{"formula": "Hf2WC3", "sg": "I4/mmm", "xc": "PET-OMat-S (machine-learned potential)", "c44 [GPa]": 156.9}
{"formula": "CsCl-type CsI", "lab value": "C44 6.29 GPa (CsCl type, single crystal, 298 K, adiabatic)", "xc": "MS2", "c44 [GPa]": 5.98}
{"formula": "B1 LaS", "lab value": "Debye temperature 276 K (NaCl type, calorimetric, from specific heat at helium temperatures)", "xc": "LDA", "c44 [GPa]": 22.72, "ν_H": 0.299, "longitudinal acoustic velocity (polycrystalline average) [km/s]": 5.120, "aggregate shear-wave velocity V_S [km/s]": 2.740, "Debye temperature Θ_D from the average sound velocity [K]": 315.8}
{"formula": "ZrWC", "sg": "P3m1", "case": "on the lattice of TiWC", "xc": "PET-OMat-S (machine-learned potential)", "c44 [GPa]": 106.0, "ν_H": 0.362, "longitudinal acoustic velocity (polycrystalline average) [km/s]": 6.398, "aggregate shear-wave velocity V_S [km/s]": 2.972, "Debye temperature Θ_D from the average sound velocity [K]": 427.4}
{"formula": "FePt2Pd", "sg": "P4/mmm", "xc": "EAM (force field)", "remark": "not the ground state", "c44 [GPa]": 100.4, "ν_H": 0.370, "longitudinal acoustic velocity (polycrystalline average) [km/s]": 4.657, "aggregate shear-wave velocity V_S [km/s]": 2.114, "Debye temperature Θ_D from the average sound velocity [K]": 295.3}
{"formula": "ReBC", "sg": "P6_3mc", "xc": "PET-OMat-S (machine-learned potential)", "c44 [GPa]": 95.67, "ν_H": 0.291, "longitudinal acoustic velocity (polycrystalline average) [km/s]": 6.737, "aggregate shear-wave velocity V_S [km/s]": 3.655, "Debye temperature Θ_D from the average sound velocity [K]": 589.1}
{"formula": "bcc Cr", "lab value": "C44 101 GPa (bcc, single crystal, 298 K), Poisson's ratio 0.213 (bcc, polycrystal), longitudinal speed of sound 6608 m/s (293 K), transverse speed of sound 4.01 km/s, Debye temperature 610 K", "xc": "PBE", "remark": "doubtful", "c44 [GPa]": 97.78, "ν_H": 0.296, "longitudinal acoustic velocity (polycrystalline average) [km/s]": 7.524, "aggregate shear-wave velocity V_S [km/s]": 4.053, "Debye temperature Θ_D from the average sound velocity [K]": 596.3}
{"formula": "SnSi9", "sg": "R3m", "xc": "PET-OMat-S (machine-learned potential)", "c44 [GPa]": 45.87, "ν_H": 0.225, "empirically predicted hardness H_V [GPa]": 7.829, "longitudinal acoustic velocity (polycrystalline average) [km/s]": 7.173, "aggregate shear-wave velocity V_S [km/s]": 4.274, "Debye temperature Θ_D from the average sound velocity [K]": 504.8}
{"formula": "Hg2SSe", "sg": "R-3m", "xc": "PET-OMat-S (machine-learned potential)", "c44 [GPa]": 21.60, "ν_H": 0.344, "longitudinal acoustic velocity (polycrystalline average) [km/s]": 3.072, "aggregate shear-wave velocity V_S [km/s]": 1.500, "Debye temperature Θ_D from the average sound velocity [K]": 176.2}
{"formula": "LiCoSc2", "sg": "Fm-3m", "xc": "PBEsol", "c44 [GPa]": 19.92, "ν_H": 0.346, "longitudinal acoustic velocity (polycrystalline average) [km/s]": 5.421, "aggregate shear-wave velocity V_S [km/s]": 2.628, "Debye temperature Θ_D from the average sound velocity [K]": 349.0}
{"formula": "InGaS2", "sg": "P-6m2", "xc": "MACE-MPA-0+D3(BJ) (machine-learned potential)", "c44 [GPa]": 13.41, "ν_H": 0.250}
{"formula": "Co4InAl", "sg": "P-6m2", "xc": "PET-OMat-S (machine-learned potential)", "c44 [GPa]": 11.45}
{"formula": "Hg3STe2", "sg": "P3m1", "xc": "PBE+D3", "remark": "doubtful", "c44 [GPa]": 8.78, "ν_H": 0.382, "longitudinal acoustic velocity (polycrystalline average) [km/s]": 2.727, "aggregate shear-wave velocity V_S [km/s]": 1.193, "Debye temperature Θ_D from the average sound velocity [K]": 125.9}
{"formula": "TiNbAlC", "sg": "P-6m2", "xc": "PET-OMAD-S (machine-learned potential)", "c44 [GPa]": 114.0, "ν_H": 0.210, "longitudinal acoustic velocity (polycrystalline average) [km/s]": 7.309, "aggregate shear-wave velocity V_S [km/s]": 4.430, "Debye temperature Θ_D from the average sound velocity [K]": 605.9}
{"formula": "Li2NbAsO6", "sg": "R-3", "xc": "SevenNet-l3i5 (machine-learned potential)", "c44 [GPa]": 118.0, "ν_H": 0.236, "longitudinal acoustic velocity (polycrystalline average) [km/s]": 8.132, "aggregate shear-wave velocity V_S [km/s]": 4.783, "Debye temperature Θ_D from the average sound velocity [K]": 732.4}
{"formula": "In2NAs", "sg": "P-4m2", "xc": "PET-MAD-S 1.6 (machine-learned potential)", "c44 [GPa]": 37.92, "ν_H": 0.332, "empirically predicted hardness H_V [GPa]": 4.948, "longitudinal acoustic velocity (polycrystalline average) [km/s]": 4.578, "aggregate shear-wave velocity V_S [km/s]": 2.297, "Debye temperature Θ_D from the average sound velocity [K]": 276.7}
{"formula": "Zn6S2Se3Te", "sg": "P3m1", "xc": "Stillinger-Weber (force field)", "c44 [GPa]": 28.34, "ν_H": 0.328, "longitudinal acoustic velocity (polycrystalline average) [km/s]": 5.175, "aggregate shear-wave velocity V_S [km/s]": 2.618, "Debye temperature Θ_D from the average sound velocity [K]": 307.6}
{"formula": "CoNi2Sn6", "sg": "P-3m1", "xc": "SevenNet-0 (machine-learned potential)", "c44 [GPa]": 24.05}
{"formula": "TiCoNiAl", "sg": "P4mm", "xc": "PET-OMat-S (machine-learned potential)", "c44 [GPa]": 83.12, "ν_H": 0.334, "longitudinal acoustic velocity (polycrystalline average) [km/s]": 6.096, "aggregate shear-wave velocity V_S [km/s]": 3.045, "Debye temperature Θ_D from the average sound velocity [K]": 435.4}
{"formula": "W2TeO9", "sg": "P-3m1", "xc": "MACE-MPA-0 (machine-learned potential)", "c44 [GPa]": 180.3, "ν_H": 0.243, "longitudinal acoustic velocity (polycrystalline average) [km/s]": 7.334, "aggregate shear-wave velocity V_S [km/s]": 4.273, "Debye temperature Θ_D from the average sound velocity [K]": 582.7}
{"formula": "Ta2MoCo9", "sg": "R3m", "xc": "EAM (force field)", "c44 [GPa]": 52.96}
{"formula": "InAlPSb", "sg": "P3m1", "xc": "PBE", "remark": "doubtful", "c44 [GPa]": 21.31, "ν_H": 0.284, "empirically predicted hardness H_V [GPa]": 3.963, "longitudinal acoustic velocity (polycrystalline average) [km/s]": 4.479, "aggregate shear-wave velocity V_S [km/s]": 2.462, "Debye temperature Θ_D from the average sound velocity [K]": 268.3}
{"formula": "NaCdP", "sg": "P6_3mc", "xc": "PET-OMAD-S (machine-learned potential)", "c44 [GPa]": 8.23, "ν_H": 0.254, "longitudinal acoustic velocity (polycrystalline average) [km/s]": 3.920, "aggregate shear-wave velocity V_S [km/s]": 2.252, "Debye temperature Θ_D from the average sound velocity [K]": 254.6}
{"formula": "Ga2AlSbAs2", "sg": "P3m1", "xc": "PET-MAD-S 1.6 (machine-learned potential)", "c44 [GPa]": 31.50, "ν_H": 0.250, "empirically predicted hardness H_V [GPa]": 5.251, "longitudinal acoustic velocity (polycrystalline average) [km/s]": 4.641, "aggregate shear-wave velocity V_S [km/s]": 2.678, "Debye temperature Θ_D from the average sound velocity [K]": 302.7}
{"formula": "rock-salt NbC", "sg": "Fm-3m", "lab value": "C44 150 GPa (rock salt, single crystal), Poisson's ratio 0.229, Debye temperature 790 K (calorimetric, T³ term of the low-temperature heat capacity)", "xc": "WC", "c44 [GPa]": 172.0, "ν_H": 0.229, "longitudinal acoustic velocity (polycrystalline average) [km/s]": 8.796, "aggregate shear-wave velocity V_S [km/s]": 5.218, "Debye temperature Θ_D from the average sound velocity [K]": 770.0}
{"formula": "GeSiS4", "sg": "I-4", "xc": "MACE-MPA-0 (machine-learned potential)", "c44 [GPa]": 22.15, "ν_H": 0.224, "longitudinal acoustic velocity (polycrystalline average) [km/s]": 4.093, "aggregate shear-wave velocity V_S [km/s]": 2.441, "Debye temperature Θ_D from the average sound velocity [K]": 277.8}
{"formula": "Sc2BiAlO6", "sg": "R3", "xc": "SevenNet-0 (machine-learned potential)", "c44 [GPa]": 61.87, "ν_H": 0.324, "longitudinal acoustic velocity (polycrystalline average) [km/s]": 6.361, "aggregate shear-wave velocity V_S [km/s]": 3.249, "Debye temperature Θ_D from the average sound velocity [K]": 471.4}
{"formula": "MgZnSn2O6", "sg": "R3", "xc": "SevenNet-l3i5 (machine-learned potential)", "c44 [GPa]": 41.83, "ν_H": 0.323, "longitudinal acoustic velocity (polycrystalline average) [km/s]": 6.039, "aggregate shear-wave velocity V_S [km/s]": 3.085, "Debye temperature Θ_D from the average sound velocity [K]": 451.6}
{"formula": "CdGeN2", "sg": "R3m", "xc": "PET-OMAD-S (machine-learned potential)", "c44 [GPa]": 42.01}
{"formula": "BaSr2Mn3O9", "sg": "P-3m1", "xc": "PET-OMat-S (machine-learned potential)", "remark": "not the ground state", "c44 [GPa]": 74.62, "ν_H": 0.210, "longitudinal acoustic velocity (polycrystalline average) [km/s]": 6.254, "aggregate shear-wave velocity V_S [km/s]": 3.788, "Debye temperature Θ_D from the average sound velocity [K]": 543.0}
{"formula": "YMn2Al3", "sg": "P6/mmm", "xc": "PET-OMat-S (machine-learned potential)", "c44 [GPa]": 57.62, "ν_H": 0.270, "longitudinal acoustic velocity (polycrystalline average) [km/s]": 6.170, "aggregate shear-wave velocity V_S [km/s]": 3.464, "Debye temperature Θ_D from the average sound velocity [K]": 443.7}
{"formula": "Ru3Sn2", "sg": "R-3m", "xc": "PET-OMat-S (machine-learned potential)", "c44 [GPa]": 28.76, "ν_H": 0.422, "longitudinal acoustic velocity (polycrystalline average) [km/s]": 4.301, "aggregate shear-wave velocity V_S [km/s]": 1.581, "Debye temperature Θ_D from the average sound velocity [K]": 204.1}